formula & space group & system & method & result & expt. \\
\hline
CsSbTeO6 & P312, No. 149 & - & AK13 & hole effective mass (harmonic mean over directions) 3.322 m₀ & - \\
Ta2Ni & I4/mmm & - & N12 & electronic density of states near the Fermi level (within about 0.2 eV) 0.927 states/eV per atom; avg. Fermi velocity vF 3.863 10⁵ m/s & - \\
ordered BeS0.5Se0.5 & I-42d, No. 122 & - & PBEsol & lowest optical phonon frequency at Γ (imaginary shown as negative) 155.8 1/cm; lattice thermal conductivity at room temperature, averaged over x, y and z 56.88 W m⁻¹ K⁻¹; phonon thermal conductivity perpendicular to the c-axis at room temperature 55.88 W m⁻¹ K⁻¹; c-axis component of the lattice thermal conductivity tensor at room temperature 58.90 W m⁻¹ K⁻¹; lattice thermal conductivity (κxx + κyy + κzz)/3 at room temperature with one isotope per element 73.00 W m⁻¹ K⁻¹; direction-averaged optical dielectric constant 5.799 & - \\
NbCu2 & I4/mmm & - & RPA@r²SCAN & formation enthalpy 0.1 eV/atom & - \\
FeGe2 & I4/mcm, No. 140 & [001] axis strained uniaxially by -1.6% & r2SCAN & volume 14 A^3/atom & - \\
stannite-type Cu2CdSnSe4 & - & - & r²SCAN+D3(BJ) & volume 24 A^3/atom & volume = 24.26 Å³/atom (diffraction) \\
In5Ga2Sb7 & I-4m2 & - & PET-OMAD-S (machine-learned potential) & C44 29.02 GPa; Voigt-Reuss-Hill Poisson ratio ν_VRH 0.288; empirical-model Hv 3.207 GPa; longitudinal wave speed cL in a polycrystal 3.549 km s⁻¹; polycrystalline shear wave velocity 1.937 km s⁻¹; elastic-constant Debye temperature TD 200.9 K & - \\
zinc-blende HgSe & F-43m & -2% biaxial strain in the (110) plane & r2SCAN & E_strained − E_unstrained 5.201 meV/atom; average in-plane stress (σxx + σyy)/2 (tensile > 0) -1.412 GPa & - \\